DFT results

formula  space group  case  theory  remark  volume [Å³ per atom]  lab value
BaSrMo2O6  P4/mmm  -1.2% biaxial strain in the (001) plane  DFT-PBEsol  -  12.5  -
Mg₂S₃SeZn₂  P3m1, trigonal  -  DFT-PBEsol  -  21.6  -
Cu3Ti-type Cu₃Sn  -  -1% strain applied along the [001] axis  DFT-PBEsol  -  13.8  unstrained Cu3Sn (Pmmn): volume = 14.05 Å³/atom (diffraction)
MoN₂Nb  P3m1, trigonal  at 4 gigapascals  DFT-PBE  -  12.5  -
IrPdSi4  R-3m  at 2 GPa  DFT-PBEsol  -  15.3  -
Hf3Ti2N5  R-3m  +2% uniaxial strain along [0001]  DFT-PBE  -  11.0  -
Co₂Si₂TiV  Pmc2₁, orthorhombic  -2.4% strain applied along the [001] axis  DFT-PBE  -  12.4  -
Br₅CsFPdRb  Imm2, orthorhombic  -  rev-vdW-DF2  -  31.3  -
Zr2HfO6  I4/mmm  at 3 GPa  DFT-PBEsol  -  10.6  -
AlInO2Se  P2/m  at 10 GPa  DFT-PBEsol  -  13.7  -
wurtzite MgSe  P6₃mc, hexagonal  -  DFT-PBE  -  26.9  -
Cd2Sb2Te5  P-3m1  -  DFT (LDA)  -  29.0  -
NbO₆RuSr₂  P4/mmm, tetragonal  -  DFT-PBE  -  13.0  -
O₆Sr₂TiZr  I4/m, tetragonal  -  PW91  -  13.2  -
LiAlNb2O6  Pmm2  at 2 GPa  DFT-r2SCAN  -  11.3  -
Cd₂STe  P3m1, trigonal  -  DFT-PBEsol  -  29.3  -
MoO₆Se  P4/mmm, tetragonal  at 7.5 gigapascals  DFT (LDA)  -  12.8  -
CaI₂Li₄Se₂  P4/mmm, tetragonal  -  DFT-PBEsol  -  26.1  -
Er₂Fe₂GeS₇  P4̄2₁m, tetragonal  -  DFT-PBE  -  21.7  -
rock-salt SbY  Fm3̄m, cubic  -  AM05  -  28.7  volume = 29.28 Å³/atom (diffraction)
WVO4  Cmmm  +2.4% uniaxial strain along [100]  MACE-MPA-0 (machine-learned potential)  doubtful: it relaxed to a cell whose proportions differ from the given one's by over 8%  11.7  -
C₄NbTa₂V  Pmm2, orthorhombic  -2.25% strain applied along the [100] axis  DFT (LDA)  -  10.2  -
SnNb3C2Ge2  P3m1  -  DFT (LDA)  -  17.2  -
TaNbP2  Imm2  +3% biaxial strain in the (001) plane  rev-vdW-DF2  -  16.5  -
TaWS4  P-6m2  -  PBE+D3(BJ)  -  18.1  -
B₈MnMoZr₂  Pmmm, orthorhombic  -  DFT-PBEsol  -  9.1  -
AlFe₂MnO₆  P4/mmm, tetragonal  at 8 gigapascals  DFT-PBEsol  -  9.3  -
BCV  P6̄m2, hexagonal  (112̄0)-plane biaxial strain: -1.2%  DFT (LDA)  -  7.2  -
LiNaS₄Y₂  Cm, monoclinic  -  DFT (LDA)  -  20.1  -
AsBrNaY  R3m, rhombohedral  at 8 gigapascals  BLYP  -  24.1  -
beta-N₄Si₃  P6₃/m, hexagonal  -0.8% strain applied along the [0001] axis  SevenNet-l3i5 (machine-learned potential)  -  10.6  unstrained N4Si3 (P63/m): volume = 10.39 Å³/atom (200 K, diffraction)
C₃NbTaTi  I4mm, tetragonal  (001)-plane biaxial strain: -0.8%  DFT (LDA)  -  10.4  -